Computed values

DFT-r2SCAN gives hcp magnesium a density of states within about 0.4 eV of the Fermi level of 0.364 states/eV per atom.

WC gives Au3Pd5 (I4/mmm, tetragonal) a volume of 16 Å³ per atom.

DFT (LDA) gives neutral H(i) in SiO2 (silica) (P1, triclinic) (in the oxygen-rich limit, using a cell of 24 atoms) (remark: doubtful: it includes the strain energy of another functional's geometry) a formation energy of 3.2 eV.

PET-OMAD-S+D3(BJ) (machine-learned potential) gives CdI2-type magnesium bromide a formation energy of -1.8 eV per atom. Experimentally, it has a formation enthalpy of -524.2 kJ/mol (powder, 298 K, solution calorimetry).

DFT (LDA) gives a (11-20) slab of PtRu (P-6m2, hexagonal) (d_slab = 8.2 Å) (remark: doubtful: it includes the strain energy of another functional's geometry) a surface energy of 2.9 J/m².

PW91 predicts that PtAu (P4/mmm) has a volume of 17 Å³ per atom.

HSE03 predicts that the (001) surface of monoclinic HfO2 (P21/c) (7.8 Å film) (remark: doubtful: the cells may differ in a second way, such as a distortion that only some of them made, so their differences needn't come from the stated change) has an electron affinity of 2.7 eV. Experiment gives HfO2 (phase not stated) an electron affinity of 2.5 eV.

DFT-PBE gives Ga2AlNAs2 (Imm2) a calculated gap between filled and empty levels of 0.000 eV.

LAK gives C substituting for O (site 1 of 3) in BaTiO3 (Pmm2) (under +1.5% of biaxial strain in the (100) plane, 16.7% C) a calculated gap between filled and empty levels of 0.166 eV.

PBE+D3(BJ) predicts that an isolated sheet of TiSeTe (R3m, rhombohedral) (2-layer stack) has a mean distance to the nearest neighbour of 2.628 Å, a height between the outermost atoms of 9.979 Å and a mean spacing of the layers of 6.571 Å.

DFT-PBE gives a (11-20) slab of Zn2CaSb2 (P-3m1, trigonal) (d_slab = 9.0 Å) a calculated smallest direct gap of 0.761 eV. In experiments on bulk Zn2CaSb2 (P-3m1), the band gap is 0.26 eV (polycrystal, thermal gap from the Seebeck maximum).

optB88-vdW predicts that NiSi (nickel monosilicide) (Pmmn, orthorhombic) has a density of states within about 0.2 eV of the Fermi level of 0.277 states/eV per atom and a mean Fermi velocity of 5.893 10⁵ m/s.

MACE-MPA-0 (machine-learned potential) predicts that Ta(W) (site 2 of 3) in Al2W3TiC2 (P3m1, trigonal) (substitution level 1/12) has a substitution energy of -1.3 eV.

DFT (LDA) gives neutral S(Ga) in GaIn3Se2S2 (R3m, rhombohedral) (+2.4% biaxial epitaxial strain on (0001) (ordered-phase indexing), 32-atom simulation cell) (remark: doubtful) a net spin moment of the cell of 0.000 μB and a largest spin moment on one atom of 0.000 μB.

PET-MAD-S 1.6 (machine-learned potential) predicts that a neutral Hf-on-Ta antisite (site 1 of 3) in Hf2ZrTa3N6 (P3m1) (48-atom cell, from the pure elements) has a formation energy of -1.2 eV.

DFT-PBE predicts that a (001) slab of Zn2MgO3 (Immm, orthorhombic) (d_slab = 18.0 Å) has an ionization energy of 5.4 eV.